DFT results

formula & space group & system & theory & result & lab value \\
\hline
SnMg$_{2}$SiN$_{4}$ (100) surface & I$\bar{4}$, no. 82 & 9.4-Å-thick slab & HSE06 hybrid DFT & ionization energy 5.7 eV & - \\
SnHfO$_{4}$ (100) surface & Cmmm, no. 65 & 6.8-Å-thick slab & DFT (PBE) & ionization energy 7.7 eV & - \\
face-centered cubic Au & - & - & DFT (PBE) & Poisson's ratio (Hill average) 0.435; longitudinal speed of sound in a polycrystal 3.005 km/s; transverse speed of sound in a polycrystal 1.016 km/s; elastic Debye temperature 131.3 K & Poisson's ratio = 0.42 (fcc, as drawn), longitudinal speed of sound = 3240 m/s, or 3.24 km/s (293 K, hard drawn), transverse speed of sound = 1.19 km/s (polycrystal), Debye temperature = 165 K (fcc) \\
GeSb$_{2}$S$_{4}$ & R3m, no. 160 & - & HSE06@PBE & calculated gap between filled and empty levels 0.115 eV & - \\
tetragonal SiS$_{2}$ (110) surface & I$\bar{4}$2d, no. 122 & 9.5-Å-thick slab & DFT (PBE) & mean distance to the nearest neighbour 2.099 Å; distance between the film's outermost nuclei 9.866 Å; shortest distance between two atoms 1.955 Å & - \\
SrC2-II & C2/c & neutral C vacancy, 24-atom cell & r2SCAN meta-GGA & net spin moment of the cell 2 μB & - \\
GeSiCSn & R3m & (11-20) surface, 5.6 Å film & DFT (PBEsol) & density of states within about 0.2 eV of the Fermi level 0.426 states/eV per atom & - \\
Ge$_{2}$N$_{2}$O (010) surface & Cmc2$_{1}$, no. 36 & 11.6-Å-thick slab & DFT (PBE) & electron affinity 4.7 eV & - \\
WTi (001) surface & P2$_{1}$/m, no. 11 & 5.1-Å-thick slab & DFT (PBEsol) & work function 3.5 eV & - \\
Al$_{2}$CuCo & Cmmm, no. 65 & - & DFT-LDA & shear modulus (Hill average) 77.74 GPa; Young's modulus (Hill average) 197.9 GPa; Poisson's ratio (Hill average) 0.273; longitudinal speed of sound in a polycrystal 6.809 km/s; transverse speed of sound in a polycrystal 3.806 km/s; elastic Debye temperature 527.8 K & - \\
Si$_{2}$C & Imm2, no. 44 & neutral missing Si atom (next to 2 C), 30-atom simulation cell & AM05 & density of states within about 0.4 eV of the Fermi level 0.043 states/eV per atom & - \\
VS$_{2}$ & - & neutral S-on-vanadium antisite defect in a sheet, 36-atom simulation cell & DFT (PBEsol) & height between the outermost atoms 3.033 Å; mean outward shift of the defect site's first shell of neighbours -0.106 Å; largest shift of a host atom 0.173 Å & - \\